Calculated properties

Q: What does PET-OMat-S (machine-learned potential) give for Cs2Ge2Br3I3 (space group Pmmm, orthorhombic) (at p = 1.5 GPa)?
A: The atomic volume is 37 Å3/atom.

Q: What does DFT-PBE give for Cu2MgSiO4 (space group P-3m1)?
A: The atomic volume is 11 Å3/atom.

Task: estimate the PBE+D3(BJ) result for SbNbCl4I4 (space group Cmmm, orthorhombic).
Answer: atomic volume 32 Å3/atom

Measurements on C (Fd-3m) find a volume of 5.67 Å³/atom (303 K, diffraction).
Task: estimate the PBE+D4 result for cubic diamond (carbon).
Answer: atomic volume 6 Å3/atom

Q: What does PBE+D3 give for CuAu-type LiBi?
A: The atomic volume is 23 Å3/atom.

Q: What does DFT-PBEsol give for Ba3In2O3Se3 (space group Imm2, orthorhombic)?
A: The atomic volume is 25 Å3/atom.

Q: What does DFT-PBEsol give for RuNi2Cu2 (space group C2/m)?
A: The atomic volume is 11 Å3/atom.

Q: What does DFT-PBE give for Sc3AlGaN5 (space group Imm2) (+0.75% biaxial strain in the (010) plane)?
A: The atomic volume is 11 Å3/atom.

Task: estimate the DFT-PBEsol result for LaSi2TaO8 (space group I-4m2, tetragonal) (at p = 2.5 GPa).
Answer: atomic volume 12 Å3/atom

Task: estimate the DFT-PBEsol result for InGa2As3 (space group I-4m2, tetragonal) (biaxially strained by -0.8% in the (001) plane).
Answer: atomic volume 24 Å3/atom

Task: estimate the PET-MAD-S 1.6+D3(BJ) (machine-learned potential) result for CdZnSe2 (space group R3m, rhombohedral).
Answer: atomic volume 25 Å3/atom

Q: What does PET-OMAD-S (machine-learned potential) give for AgCu (space group P3m1, trigonal) (biaxially strained by -2.25% in the (11-20) plane)?
A: The atomic volume is 14 Å3/atom.